First-principles data

[DFT-PBE] Co2OTe (space group P3m1, #156) (remark: doubtful: it includes the strain energy of another functional's geometry): formation energy = -0.19 eV/atom
[WC] Fe5Pt2Ni3 (space group P4/mmm), +0.5% biaxial strain in the (001) plane: magnetic moment = 1.61 μB/atom
[DFT (LDA)] RuWO5 (space group P4/nmm): magnetic moment = 0.00 μB/atom
[PET-OMat-S (machine-learned potential)] cobalt platinum silicide (CoPtSi4) (space group P4/mmm, #123): formation energy = -0.46 eV/atom
[PET-OMat-S (machine-learned potential)] hexagonal tantalum diboride, biaxially strained by +0.75% in the (0001) plane (remark: without LO-TO splitting): highest zone-center phonon = 750 cm-1
[DFT-PBEsol] InGa2P3 (space group I-4m2), -2.4% uniaxial strain along [100] (remark: without LO-TO splitting): highest zone-center phonon = 364 cm-1
[AM05] Sn4Ge3Si5 (space group Cm), +2% biaxial strain in the (010) plane: calculated band gap = 0.00 eV
[DFT-PBE] tetragonal barium peroxide (space group I4/mmm, #139): elastic constant C33 = 109.7 GPa, elastic constant C44 = 27.22 GPa, Poisson's ratio (Hill average) = 0.278, longitudinal speed of sound in a polycrystal = 4.568 km/s, transverse speed of sound in a polycrystal = 2.534 km/s, elastic Debye temperature = 325.4 K
[r2SCAN+rVV10] MgCu2-type V2Zr, biaxially strained by -3.6% in the (001) plane: density of states within about 0.2 eV of the Fermi level = 1.774 states/eV per atom, energy relative to the unstrained cell = 6.062 meV/atom, mean in-plane stress, positive in tension = -3.679 GPa
[DFT-PBEsol] manganese gallium aluminum boride (Mn4GaAlB4) (space group C2/m, #12), biaxially strained by +0.5% in the (010) plane: magnetic moment = 0.18 μB/atom
[DFT-PBEsol] hafnium molybdenum nitride (HfMoN2) (space group P-3m1, #164), biaxially strained by +0.8% in the (11-20) plane: density of states within about 0.2 eV of the Fermi level = 0.282 states/eV per atom, mean Fermi velocity = 3.733 10⁵ m/s
[DFT (LDA)] zirconium rhenium sulfide (ZrReS4) (space group P-6m2, #187): magnetic moment = 0.00 μB/atom
[DFT-PBE] tungsten molybdenum oxide (WMoO4) (space group P-42_1m, #113): density = 8.390 g/cm³, mean distance to the nearest neighbour = 1.996 Å, lattice constant a = 4.957 Å, lattice constant c = 5.539 Å, mean distance from the Mo site to its 6 nearest neighbours = 2.064 Å
[MACE-MPA-0 (machine-learned potential)] Co2Pt3PdNi2 (space group Pmm2), -2% biaxial strain in the (100) plane: volume = 13.3 Å³/atom
[DFT-PBEsol] Ga6PAs2Sb3 (space group Pm): mean distance from the Ga site to its 4 nearest neighbours = 2.537 Å
[DFT (r2SCAN)] hafnium zirconium nitride (HfZrN2) (space group P-6m2, #187) (remark: doubtful: it includes the strain energy of another functional's geometry): formation energy = -1.59 eV/atom
[DFT-PBE] Al5InN5P (space group P3m1, #156): density of states within about 0.4 eV of the Fermi level = 0.102 states/eV per atom
[DFT-PBE] K3Na3Cu6As4 (space group Cm), -2.25% biaxial strain in the (001) plane: calculated smallest direct gap = 0.710 eV
[WC] barium strontium platinum oxide (BaSrPt2O6) (space group P-6m2, #187): calculated band gap = 1.62 eV
[DFT-PBE] BaFe2Al2 intermetallic (space group C2/c, #15): lattice constant a = 11.33 Å, lattice constant b = 6.548 Å, lattice constant c = 7.553 Å, β of the conventional cell = 130.7 °
[DFT-PBEsol] zirconium molybdenum aluminum nitride (Zr3Mo2AlN6) (space group P3m1, #156): volume = 10.7 Å³/atom
[PBE+U] YFeO3 (space group Pm-3m) (remark: doubtful): volume = 11.6 Å³/atom [expt.: YFeO3 (Pnma): volume = 11.19 Å³/atom (diffraction)]
[DFT-PBE] tin lead silicide (Sn2PbSi) (space group R3m, #160): bulk modulus = 38 GPa
[MACE-MPA-0 (machine-learned potential)] cobalt telluride (Co3Te4) (space group Fd-3m, #227): lowest optical phonon at the zone centre (negative if imaginary) = 83.69 cm⁻¹